Simulation summary

| compound | space group | experiment | theory | atomic volume [Å³ per atom] |
|---|---|---|---|---|
| Mg2InNbO6 | P-1, triclinic | - | r²SCAN+rVV10 | 11.6 |
| RbCu2Br3 | Cmcm, orthorhombic | - | r²SCAN+rVV10 | 27.1 |
| Li2CN2 | I4/mmm | volume 11.78 Å³/atom (diffraction) | r²SCAN | 11.6 |
| LaTh3N5 | P3m1, trigonal | - | r²SCAN | 18.1 |
| Ra2Pt2SiP | P21 | - | r²SCAN | 26.8 |
| BaLu2In3 | I4/mmm | - | GGA-PBE | 33.7 |
| La2In | P63/mmc, hexagonal | - | r²SCAN | 33.1 |
| KPt2P | P4/nmm, tetragonal | - | r²SCAN | 22.9 |
| SrMo2N3 | P-6m2, hexagonal | - | r²SCAN+rVV10 | 11.5 |
| LuScAl2O6 | Pmn21, orthorhombic | - | r²SCAN | 9.6 |
| elpasolite Cs2NaYF6 | Fm-3m, cubic | - | r²SCAN | 18.4 |
| Heusler UAu2In | - | volume 21.15 Å³/atom (diffraction) | r²SCAN | 21.9 |
| CaScGe2 | Pmmn, orthorhombic | - | GGA-PBEsol | 21.0 |
| BiCl3 | Cmc21, orthorhombic | BiCl3 (Pna21): volume 27.58 Å³/atom (diffraction) | HSE06+D3 | 25.3 |
| MgTi2S4 | P3m1, trigonal | - | vdW-DF-cx | 17.4 |
| AgCd4Te5 | Imm2, orthorhombic | - | GGA-PBE | 35.3 |
| ZnGa2O4 | R3m, rhombohedral | - | r²SCAN | 10.3 |
| NdIrSi3H | Cm | - | r²SCAN | 15.5 |
| RaBaH4 | Pmc21 | - | r²SCAN | 19.5 |
| rocksalt NpBi | - | - | r²SCAN | 34.2 |
| rutile GeO2 | P42/mnm, tetragonal | volume 9.26 Å³/atom (diffraction) | r²SCAN | 9.3 |
| ZnSnF4 | P213, cubic | - | r²SCAN | 15.5 |
| IrSi | Cmcm, orthorhombic | IrSi (Pnma): volume 13.99 Å³/atom (diffraction) | GGA-PBE | 13.8 |
| Y2Ni2I | P-3m1, trigonal | - | r²SCAN+rVV10 | 24.7 |